ScPb₂TaO₆ [Amm2, #38], +1% equibiaxial strain in (001) / PBE (remark: without LO-TO splitting) / highest phonon wavenumber at q = 0 (without LO–TO splitting): 696 1/cm; vs experiment: unstrained ScPb2TaO6 (Fm-3m): highest zone-centre phonon 823 cm⁻¹ (single crystal, Raman scattering)
CuPt-ordered InGaP2 [R3m], at 4.5 GPa / WC / lowest ω_opt(Γ) (< 0 if imaginary): 55.42 1/cm
ZrPdPb2 [P4/nmm] / PBEsol / density of electronic states g(E) within roughly 0.2 eV on either side of the Fermi level: 0.479 states/eV per atom
Hf₂WMo₂C₅ [R3̄m, #166], -3% equibiaxial strain in (0001) / PBEsol / strain along the (0001) plane normal: 3.196 %
ζ′-Au₅Sn / PBE / atomic volume: 19 Å3/atom; vs experiment: volume 17.88 Å³/atom (diffraction)
LaPt3B [P6/mmm] / PBE / atomic volume: 17 Å3/atom
Cs₂TlBiBr₆ [Fm3̄m, #225] / r2SCAN+D3(BJ) / electron band mass: 0.27 m_0
BN [P6₃/mmc, #194] / GFN1-xTB (tight binding) / lowest ω_opt(Γ) (< 0 if imaginary): 18.71 1/cm
Ga₃Ti₂AlO₉ [P3̄m1, #164] / PBE / atomic volume: 12 Å3/atom
NbMo₅N₆ [C2/m, #12], uniaxial strain ε = -3% along [001] / r2SCAN / atomic volume: 10 Å3/atom
ordered Hf₀.₂Ti₀.₈N [R3̄m, #166], uniaxial strain ε = -0.75% along [112̄0] / PBE / atomic volume: 10 Å3/atom
Zn₂SnGeN₄ [Pc, #7], (010) biaxial strain, ε∥ = -1.5%, ε⊥ = 0 / PET-OMat-S (machine-learned potential) / strain energy: 6.428 meV per atom / mean in-plane normal stress in the tension-positive convention: -5.482 GPa
Na₂Ni₂CS [P4mm, #99] / PBEsol / E_form: -0.1 eV per atom
Ca2ZnMoO6 [I4/m], on the lattice of Sr2ZnMoO6 / HSE06@PBE / theoretical direct band gap: 4.161 eV
Ba2ZrRuO6 [P4/mmm] / AM05 (remark: not the ground state) / density of electronic states g(E) within roughly 0.2 eV on either side of the Fermi level: 0.480 states/eV per atom / spin polarization near EF: 3.03 % / highest spin moment of any atom: 0.193 μ_B
Li₅Bi [R32, #155] / revPBE / density of electronic states g(E) within roughly 0.2 eV on either side of the Fermi level: 0.391 states/eV per atom
Mn₂BiI [P3m1, #156] / RPBE / highest spin moment of any atom: 4.267 μ_B
cubic CaTiO3 [Pm-3m] / r2SCAN / atomic volume: 11 Å3/atom; vs experiment: CaTiO3 (Pnma): volume 11.18 Å³/atom (diffraction)
ordered W₀.₇₅Mo₀.₂₅ [R3̄m, #166], +1.2% equibiaxial strain in (112̄0) / r2SCAN / atomic volume: 16 Å3/atom
V2MnRu [P4/mmm], on the lattice of V2MnCo / LDA / density of electronic states g(E) within roughly 0.2 eV on either side of the Fermi level: 0.724 states/eV per atom / average Fermi velocity: 3.336 10⁵ m/s
Ba₂AuSbS₄ [Pmmm, #47], under 1.5 GPa / PBEsol / lattice parameter a: 4.136 angstrom / length of lattice vector b: 5.464 angstrom / crystal density: 5.567 g/cm3 / mean distance to the closest neighbouring atom: 2.744 angstrom
ordered Ge₀.₅Si₀.₅O₂ [Cmmm, #65], +1% equibiaxial strain in (001) / rigid-ion Morse (force field) / atomic volume: 9 Å3/atom
TiVO₄ [Pnc2, #30], uniaxial strain ε = -3% along [001] / r2SCAN (remark: doubtful: the run may have ended in a false, metastable or unconverged electronic or spin state) / lattice parameter a: 4.903 angstrom / length of lattice vector b: 4.555 angstrom / crystal density: 4.557 g/cm3 / mean distance to the closest neighbouring atom: 1.857 angstrom / minimum first-shell coordination distance d_min of V: 1.847 angstrom / distance from V to its farthest first-shell neighbor: 2.008 angstrom
tetragonal PbTiO₃ [P4mm, #99] / GW (G₀W₀@PBEsol) / theoretical energy band gap: 3.9 eV